First-principles data

rhombohedral I6K2LaRb (R3) | r2SCAN | unit-cell edge length a 8.796 Å | unit cell dimension c 23.08 Å | density 3.427 g/cm³ | average nearest-neighbor distance ⟨dNN⟩ 3.297 Å
trigonal Al2Cu3Ni (P-3m1) | r2SCAN | unit-cell edge length a 2.655 Å | unit cell dimension c 12.21 Å | density 6.756 g/cm³ | average nearest-neighbor distance ⟨dNN⟩ 2.531 Å
trigonal Se (P3121), +3% biaxial strain in the (0001) plane | r2SCAN+D3(BJ) | unit-cell edge length a 4.446 Å | unit cell dimension c 4.962 Å | density 4.632 g/cm³ | average nearest-neighbor distance ⟨dNN⟩ 2.375 Å | distance from selenium to the closest atom in its first coordination shell 2.375 Å | longest Se–neighbour distance in the first coordination sphere 2.375 Å [expt.: unstrained Se (gray (hexagonal), P3121): a = 4.36, c = 4.95 Å; unstrained Se (hexagonal-rhombohedral, gray, P3121): density 4.8 g/cm³]
monoclinic AlInSe2Te (Cm), -0.8% isotropic strain within the (001) plane | r2SCAN+D3(BJ) | unit-cell edge length a 6.865 Å | lattice constant b 3.828 Å | unit cell dimension c 9.787 Å | density 5.518 g/cm³ | average nearest-neighbor distance ⟨dNN⟩ 2.598 Å | distance from tellurium to the closest atom in its first coordination shell 2.798 Å
rhombohedral GeSi5Sn4 (R3m), under 1 GPa | r2SCAN | unit-cell edge length a 4.172 Å | unit cell dimension c 50.99 Å | density 4.459 g/cm³ | average nearest-neighbor distance ⟨dNN⟩ 2.442 Å | distance from tin to the closest atom in its first coordination shell 2.568 Å | longest Sn–neighbour distance in the first coordination sphere 2.816 Å
monoclinic Br3ClCsInRb2 (Pm), +0.8% isotropic strain within the (001) plane | r2SCAN | unit-cell edge length a 8.448 Å | lattice constant b 4.933 Å | unit cell dimension c 8.367 Å | density 3.497 g/cm³ | average nearest-neighbor distance ⟨dNN⟩ 3.326 Å | distance from chlorine to the closest atom in its first coordination shell 3.247 Å
tetragonal Mg5Ni (P4/mmm) | r2SCAN | unit-cell edge length a 3.134 Å | unit cell dimension c 11.84 Å | density 2.575 g/cm³ | average nearest-neighbor distance ⟨dNN⟩ 2.889 Å
rhombohedral BaCaTe2 (R-3m) | r2SCAN | unit-cell edge length a 4.750 Å | unit cell dimension c 23.36 Å | density 4.722 g/cm³ | average nearest-neighbor distance ⟨dNN⟩ 3.310 Å
rhombohedral AsP3 (R3) | r2SCAN | unit-cell edge length a 7.915 Å | unit cell dimension c 4.549 Å | density 3.388 g/cm³ | average nearest-neighbor distance ⟨dNN⟩ 2.260 Å
tetragonal AuCu2S4Si (I-42m) | r2SCAN | unit-cell edge length a 5.422 Å | unit cell dimension c 10.09 Å | density 5.380 g/cm³ | average nearest-neighbor distance ⟨dNN⟩ 2.221 Å
hexagonal CsLa2O4Rb (P-6m2), +1.5% isotropic strain within the (0001) plane | r2SCAN | unit-cell edge length a 3.807 Å | unit cell dimension c 13.31 Å | density 5.567 g/cm³ | average nearest-neighbor distance ⟨dNN⟩ 2.636 Å | distance from rubidium to the closest atom in its first coordination shell 3.021 Å | longest Rb–neighbour distance in the first coordination sphere 3.021 Å
rhombohedral N2SrZr (R-3m), +2.4% isotropic strain within the (0001) plane | HSE06 | unit-cell edge length a 3.444 Å | unit cell dimension c 17.55 Å | density 5.717 g/cm³ | average nearest-neighbor distance ⟨dNN⟩ 2.391 Å | distance from strontium to the closest atom in its first coordination shell 2.659 Å | longest Sr–neighbour distance in the first coordination sphere 2.659 Å [expt.: unstrained N2SrZr (R-3m): a = 3.373, c = 17.676 Å (powder X-ray diffraction)]